Calculated properties

Compound; Symmetry; Case; Method; Remark; Result; experiment
Ga₄N₃P; #215; -; r²SCAN; -; "Vickers hardness (empirical estimate) 13.44 GPa; longitudinal speed of sound in a polycrystal 7.052 km/s; transverse speed of sound in a polycrystal 4.036 km/s; elastic Debye temperature 562.5 K"; -
ReO3-type aluminium trifluoride; -; -2% biaxial strain in the (001) plane; r²SCAN; -; "density 3.115 g/cm³; mean distance to the nearest neighbour 1.772 Å; shortest distance from F to its first shell of neighbours 1.760 Å; longest distance from F to its first shell of neighbours 1.806 Å; strain normal to the (001) plane 0.546 %"; unstrained AlF3 (R-3c): density 3.07 g/cm³ (288 to 298 K)
Sc2ZnSi; P4/mmm; at 4.5 GPa; GGA-PBEsol; -; change in volume -4.540 %; -
VRuNb₂O₈; #71; -1% biaxial strain in the (001) plane; GGA-PBEsol; doubtful; "longest distance from Ru to its first shell of neighbours 2.015 Å; strain normal to the (001) plane 0.449 %"; -
Co₂Ni₂Ag; #166; -; EAM (force field); -; "shear modulus (Hill average) 53.65 GPa; Young's modulus (Hill average) 143.2 GPa; elastic constant C11 227.8 GPa; elastic constant C12 105.3 GPa; elastic constant C13 93.42 GPa; elastic constant C33 256.2 GPa"; -
MnFe₄Pd₅; #10; on the lattice of MnFe4Ni5; GGA-PBEsol; -; "mean distance to the nearest neighbour 2.457 Å; mean distance from the Pd site to its 12 nearest neighbours 2.475 Å"; -
TaSiC2; P3m1; -; MACE-MPA-0 (machine-learned potential); -; bulk modulus 169 GPa; -
Dy₃FeGaSe₇; #173; -; GGA-PBE; -; volume 23.5 Å³/atom; volume 23.07 Å³/atom (293 K, diffraction)
Cd₃Zn₃Se₂Te₄; #156; +3% uniaxial strain along [1-100], other dimensions held; GGA-PBEsol; -; computed band gap 0.00 eV; -
RbAgCl2; P4/mmm; -; PET-OMat-S (machine-learned potential); -; volume 29.7 Å³/atom; -
SnSi3C4; P-43m; +1% biaxial strain in the (111) plane; GGA-PBEsol; -; "lowest optical phonon at the zone centre (negative if imaginary) 216.7 cm⁻¹; mean electronic relative permittivity 8.077; long-wavelength refractive index (mean over directions) 2.842"; -
cobalt monoaluminide; #221; on the lattice of RhAl; rSCAN; doubtful; spin polarisation near the Fermi level -14.35 %; -
AlB7N8; Cmm2; -3% uniaxial strain along [001]; GFN1-xTB (tight binding); doubtful: it relaxed to a cell whose proportions differ from the given one's by over 8%; computed band gap 2.46 eV; -
Sr₂VSi₂O₈; #100; -; PBE+U; -; magnetic moment 0.08 μB/atom; -
HfSiN2O; Cc; -; rev-vdW-DF2; -; electron effective mass 0.52 m_e; -
Ba2OS; R-3m; -; GGA-PBEsol; -; formation energy -2.32 eV/atom; -
rhombohedral perovskite lanthanum orthochromite; -; +0.75% uniaxial strain along [0001]; MACE-MPA-0 (machine-learned potential); -; "energy relative to the unstrained cell 0.385 meV/atom; uniaxial stress, positive in tension 1.338 GPa"; -
ordered InAs₀.₆Sb₀.₄; #119; -0.8% biaxial strain in the (001) plane; GGA-PBEsol; -; strain normal to the (001) plane 0.898 %; -
Ga2Al5As7; C2; C2 order with 48% unlike pairs; MACE-MPA-0+D3(BJ) (machine-learned potential); -; formation energy -0.40 eV/atom; -
alpha-LiFeO2-type lithium indate; -; -1.2% biaxial strain in the (001) plane; RPBE; -; volume 11.9 Å³/atom; -
Sn2SSe; -; sheet; r²SCAN; "doubtful: it relaxed to a cell whose proportions differ from the given one's by over 8%; without LO-TO splitting"; highest zone-center phonon 285 cm-1; -
hexagonal gadolinium sesquioxide; -; -; HSE06; -; magnetic moment 2.80 μB/atom; -
ordered Na₁.₅Li₀.₅ZnS₂; #44; at 10 GPa; GGA-PBEsol; -; "longest distance from Na to its first shell of neighbours 3.305 Å; change in volume -17.18 %"; -
NaCl-type strontium monotelluride; -; -; GGA-PBE; -; "shear modulus (Hill average) 20.22 GPa; Young's modulus (Hill average) 50.21 GPa; elastic constant C11 75.10 GPa; elastic constant C12 11.00 GPa; elastic constant C44 14.73 GPa"; -